Calculated properties

We ran PBEsol on tetragonal Pd2BC2 [I4/mmm] and found that its enthalpy of formation is 0.8 eV per atom. We ran PBEsol on orthorhombic LiYInP2 [Pmmm] and found that its enthalpy of formation is -0.7 eV per atom. We ran PET-OMat-S (machine-learned potential) on monoclinic Ga4Al4N7As [Cm] and found that its enthalpy of formation is -0.7 eV per atom. When orthorhombic Ta7TiC8 [Pmmm] is calculated with PET-OMat-S (machine-learned potential), the enthalpy of formation is -0.7 eV per atom. When hexagonal SnSTe [P-6m2] is calculated with PBE (remark: doubtful: it includes the strain energy of another functional's geometry), the enthalpy of formation is 0.0 eV per atom. We ran MS2 on trigonal ScTaS2Te2 [P3m1] (remark: doubtful: it includes the strain energy of another functional's geometry) and found that its enthalpy of formation is -1.0 eV per atom. When monoclinic Dy2MnCu6Zn3 [P2/m] is calculated with PBE, the enthalpy of formation is -0.2 eV per atom. When hexagonal K3Mo2O7Br [P6_3/mmc] is calculated with PBEsol, the enthalpy of formation is -2.1 eV per atom. When orthorhombic Sn5C3Ge2 [Imm2] is calculated with PET-OMat-S (machine-learned potential), the enthalpy of formation is 0.6 eV per atom. We ran PET-OMat-S (machine-learned potential) on tetragonal Cs5Sr2Bi3 [I4/mmm] and found that its enthalpy of formation is -0.5 eV per atom. When orthorhombic AgGaSeS [I2_12_12_1] is calculated with LAK (remark: doubtful: it includes the strain energy of another functional's geometry), the enthalpy of formation is -0.7 eV per atom. We ran vdW-DF-C09 on CuMnV2Te7 [C2] (remark: doubtful: it includes the strain energy of another functional's geometry) and found that its enthalpy of formation is 0.1 eV per atom. Measurements on TiO2 (rutile, P42/mnm) find a formation enthalpy of -930 kJ/mol. We ran PBEsol on TiO2 [P3121] and found that its enthalpy of formation is -3.0 eV per atom. When monoclinic RbLiH2O2 [Pm] is calculated with MACE-MPA-0 (machine-learned potential), the enthalpy of formation is -1.5 eV per atom. When monoclinic YInGa4N6 [Cm] is calculated with r2SCAN (remark: doubtful: it includes the strain energy of another functional's geometry), the enthalpy of formation is -0.7 eV per atom. We ran r2SCAN on NbTaSi [Ima2] and found that its enthalpy of formation is -0.6 eV per atom. We ran PBEsol on AgIn4 [C2/m] and found that its enthalpy of formation is 0.0 eV per atom. We ran SevenNet-0 (machine-learned potential) on cubic Mg3PbF8 [Pm-3m] and found that its enthalpy of formation is -3.0 eV per atom. When trigonal TlGaSeTe [P3m1] is calculated with LDA (remark: doubtful: it includes the strain energy of another functional's geometry), the enthalpy of formation is -0.2 eV per atom. When trigonal In6N3P2As [P3m1] is calculated with LDA (remark: doubtful: it includes the strain energy of another functional's geometry), the enthalpy of formation is 0.0 eV per atom. When hexagonal Ga2AlN3 [P6_3mc] is calculated with PBEsol, the enthalpy of formation is -0.9 eV per atom. We ran PBEsol on HfZrS4 [Pc] and found that its enthalpy of formation is -1.5 eV per atom. When orthorhombic ScPb2TaO6 [Amm2] is calculated with PBE, the enthalpy of formation is -2.3 eV per atom. In experiments on AgI (P63mc), the formation enthalpy is -62 kJ/mol (at 298 K, from a thermochemical table). We ran PBE on beta-silver iodide [P6_3mc] and found that its enthalpy of formation is -0.4 eV per atom. We ran PET-OMat-S (machine-learned potential) on tetragonal CaZnSn2 [P4/mmm] and found that its enthalpy of formation is -0.3 eV per atom. When tetragonal Fe5Pd2PtNi2 [P4mm] is calculated with PBEsol, the enthalpy of formation is 0.0 eV per atom. We ran MACE-MPA-0 (machine-learned potential) on orthorhombic CoNiSn8 [C222] and found that its enthalpy of formation is -0.1 eV per atom. We ran PET-MAD-S 1.6 (machine-learned potential) on monoclinic InGaAl8As10 [Cm] and found that its enthalpy of formation is -0.6 eV per atom. We ran LAK on IrNiSi2 [Pmn21] (remark: doubtful: it includes the strain energy of another functional's geometry) and found that its enthalpy of formation is -0.6 eV per atom. We ran PBEsol on trigonal HgHfNSb [P3m1] (remark: doubtful: it includes the strain energy of another functional's geometry) and found that its enthalpy of formation is 0.2 eV per atom. We ran PET-OMat-S (machine-learned potential) on tetragonal TiAlC2 [P4/mmm] and found that its enthalpy of formation is -0.1 eV per atom. We ran PBE on trigonal TiZr2N3 [P-3m1] and found that its enthalpy of formation is -1.7 eV per atom.